Calculated properties

Within DFT (PBEsol), 4H-ZnS in P63mc (+1.6% biaxial strain in the (0001) plane, other dimensions held) is found to have a mean distance to the closest neighbouring atom of 2.340 Å, a min. Zn–1NN distance of 2.337 Å and a longest Zn bond length in the first coordination shell of 2.348 Å.
Within MACE-MPA-0 (machine-learned potential), galena (PbS) (started as rocksalt) is found to have a polycrystalline shear modulus in the Voigt-Reuss-Hill approximation of 25.23 GPa, a polycrystalline Young's modulus (Hill) of 64.80 GPa, a C11 of 112.9 GPa, a C12 of 18.52 GPa, a C44 of 16.14 GPa and a Poisson's ratio (Hill) of 0.284. Experiment gives PbS (Fm-3m) a shear modulus of 27.9 GPa (isotropic average of measured elastic constants), a Young's modulus of 70.2 GPa (300 K, ultrasonic pulse-echo), a C11 of 127 GPa (galena, single crystal, 298 K), a C12 of 29.8 GPa (300 K), a C44 of 23 GPa (300 K) and a Poisson's ratio of 0.267 (treated as isotropic solid).
Within DFT (PBEsol), LiNaO2 in P3m1 is found to have a ΔEf of -1.2 eV/atom.
BiNi2Li2O6 in C2221 was studied in DFT (r2SCAN), where its largest atomic spin magnetic moment equals 1.620 μB.
Within PBE+U, Fe2Na3F7 in I4/mmm is found to have a volume per atom of 14 Å³ per atom.
Within DFT (r2SCAN), GaP in P-6m2 is found to have a volume per atom of 18 Å³ per atom. Experimentally, GaP (F-43m) has a volume of 20.24 Å³/atom (diffraction).
GaInAg2O4 in P2/m was studied in DFT (PBEsol) (remark: without LO-TO splitting), where its maximum zone-center phonon frequency (no LO-TO splitting) equals 624 cm⁻¹.
Within PBE+D3(BJ), InGa3Se3S in P3m1 is found to have a ΔEf of -0.6 eV/atom.
Within DFT (PBEsol), Nb4WCN4 in P3m1 is found to have a computed electronic band gap of 0.0 eV.
SbPO5 in C2/c was studied in DFT (LDA), where its harmonic mean of the directional hole effective masses equals 2.618 m_e.
Within DFT (r2SCAN), W2Se3Te in P3m1 (remark: doubtful: it includes the strain energy of another functional's geometry) is found to have a ΔEf of -0.4 eV/atom.
Sr2CoWS6 in Fm-3m was studied in DFT (LDA), where its magnetic moment per atom equals 0.1 μ_B/atom.
Within PET-OMat-S (machine-learned potential), Zr3Si3N8 in R3 is found to have a polycrystalline shear modulus in the Voigt-Reuss-Hill approximation of 73.36 GPa, a polycrystalline Young's modulus (Hill) of 188.7 GPa, a C11 of 211.9 GPa, a C12 of 86.73 GPa, a C13 of 104.5 GPa and a C33 of 351.9 GPa.
Within LDA (VWN), ZrWSb2Cl2 in P-6m2 is found to have an electronic density of states near the Fermi level (within about 0.2 eV) of 0.477 states/eV per atom.
Within DFT (r2SCAN), Mn2SSe in R-3m (+3% biaxial strain in the (0001) plane) is found to have a largest atomic spin magnetic moment of 4.378 μB, an elastic strain energy of 14.26 meV atom⁻¹ and an average in-plane stress (σxx + σyy)/2 (tensile > 0) of 4.118 GPa.
Ga2Al2AsSb3 in R3m was studied in DFT (r2SCAN), where its computed Eg (direct) equals 0.693 eV.
Sn2Zn4SiGeN8 in P1 was studied in DFT (PBE), where its longest Zn bond length in the first coordination shell equals 2.127 Å.
K4CdP2 in R-3m (-1.6% uniaxial strain along [11-20]) was studied in DFT (PBEsol) (remark: doubtful), where its relative permittivity εr (electronic contribution, averaged over directions) equals 4.976 and its n_avg (long-wavelength limit, mean over directions) equals 2.231.
Within DFT (r2SCAN), LiC in Immm is found to have a computed electronic band gap of 3.8 eV.
Within DFT (PBEsol), CuO in P42/mmc (-1% uniaxial strain along [100]) is found to have a volume per atom of 11 Å³ per atom. In experiments on unstrained CuO (C2/c), the volume is 10.11 Å³/atom (diffraction).
Within DFT (PBE), Sn3GeSi2N8 in Pm (+2% uniaxial strain along [001], other dimensions held) (remark: doubtful) is found to have a harmonic mean of the directional hole effective masses of 2.101 m_e.
Cr2CuAgO4 in C2/m (+6.75% shear strain between [100] and [010]) was studied in r2SCAN0, where its largest atomic spin magnetic moment equals 2.914 μB.
Within PBE+D3(BJ), Pt3ZrSe8 in C2/m (+3% uniaxial strain along [001], other dimensions held) is found to have a mean distance to the closest neighbouring atom of 2.560 Å, a min. Pt–1NN distance of 2.518 Å and a longest Pt bond length in the first coordination shell of 2.600 Å.
Within DFT (PBEsol), HfZr2TiO8 in I-42m is found to have a lattice constant a of 5.014 Å, a cell parameter along the c axis of 10.34 Å, a D_calc of 6.859 g/cm^3 and a mean distance to the closest neighbouring atom of 1.979 Å.
Al2TeSe in R3m was studied in r2SCAN+D3(BJ), where its volume per atom equals 28 Å³ per atom.
ScBiIn2O6 in P-3m1 (on the lattice of YBiIn2O6) was studied in DFT (r2SCAN), where its computed Eg (direct) equals 2.381 eV.
Bi2MnCa in I-4m2 (+3% uniaxial strain along [100]) was studied in PET-OMat-S (machine-learned potential), where its volume per atom equals 28 Å³ per atom. Experiment gives unstrained Bi2MnCa (P4/nmm) a volume of 28.05 Å³/atom (diffraction).
HfZrSr2O6 in Amm2 (at 2 GPa) was studied in DFT (PBEsol), where its lattice constant a equals 8.191 Å, its unit cell dimension b equals 5.790 Å, its cell parameter along the c axis equals 5.820 Å, its D_calc equals 6.510 g/cm^3, its mean distance to the closest neighbouring atom equals 2.155 Å and its ⟨d⟩ from the Hf site to its 6 NNs equals 2.048 Å.
WMoS4 in P-3m1 (+0.5% biaxial strain in the (0001) plane) was studied in r2SCAN+D3(BJ)+SOC, where its elastic strain energy equals 0.839 meV atom⁻¹ and its average in-plane stress (σxx + σyy)/2 (tensile > 0) equals 1.486 GPa.
Co6ZrGe3Si3 in P-6m2 (+2% biaxial strain in the (0001) plane) was studied in PW91 (remark: doubtful: the average over energy may be far from the value at the Fermi level itself, and can even change the other way), where its electronic density of states near the Fermi level (within about 0.4 eV) equals 0.676 states/eV per atom.
InAu2 in P63/mmc was studied in PW91, where its electronic density of states near the Fermi level (within about 0.2 eV) equals 0.242 states/eV per atom.
Within DFT (PBEsol), L10 CoNi is found to have a magnetic moment per atom of 1.1 μ_B/atom. Experimentally, Co0.5Ni0.5 (alloy, fcc, Fm-3m) has a saturation moment per atom of 1.173 μB (298 K).